Simulation summary

glaserite-type Rb3NaRu2O8
functional: DFT-HSE06
calculated min. direct gap: 2.63 eV

Cu2CdGeTe3Se [#8]
functional: DFT-HSE06
calculated min. direct gap: 0.67 eV
calculated E_gap with SO coupling: 0.49 eV

HoScO3 [#62]
functional: DFT-HSE06
remark: 4f levels left out
calculated min. direct gap: 6.43 eV
calculated E_gap with SO coupling: 6.42 eV
experiment: HoScO3 (Pnma): band gap 5.95 eV (film, ellipsometry)

AgGaTe2 [I-42d]
functional: DFT-HSE06
calculated min. direct gap: 1.19 eV
ρ_calc: 5.82 g/cm^3
energy relative to competing phases: -61 meV per atom
experiment: band gap 1.31 eV (chalcopyrite, 300 K, direct), density 6.08 g/cm³ (chalcopyrite, 298 K)

Na2USe3 [#12]
functional: DFT-HSE06
calculated min. direct gap: 2.20 eV

GeS2 [#122]
functional: DFT-HSE06
calculated min. direct gap: 3.88 eV
ρ_calc: 3.07 g/cm^3
energy relative to competing phases: 29 meV per atom
experiment: GeS2 (orthorhombic, Fdd2): density 2.94 g/cm³ (single crystal)

BaSrCe2O6 [#11]
functional: DFT-HSE06
calculated min. direct gap: 4.17 eV

AgAl2AsSe2 [#119]
functional: DFT-HSE06
calculated min. direct gap: 1.89 eV

CaAg2O4 [#88]
functional: DFT-HSE06
calculated min. direct gap: 2.64 eV
calculated E_gap with SO coupling: 2.50 eV

CaTe3O8 [#15]
functional: DFT-r2SCAN
calculated min. direct gap: 3.00 eV

Ag2WSe4 [#121]
functional: DFT-HSE06
calculated min. direct gap: 2.01 eV

Cu2BeSnTe4 [#82]
functional: r2SCAN+rVV10
calculated min. direct gap: 0.48 eV

Gd2ZnTiO6 [#14]
functional: DFT-HSE06
calculated min. direct gap: 4.81 eV
calculated E_gap with SO coupling: 4.80 eV
experiment: band gap 3.8 eV (powder, diffuse reflectance)

NaSiS2 [#10]
functional: DFT-HSE06
calculated min. direct gap: 2.75 eV

K2GeSe3 [P-1]
functional: DFT-HSE06
calculated min. direct gap: 2.77 eV

C6O2N4F6 [#14]
functional: DFT-HSE06
calculated min. direct gap: 5.53 eV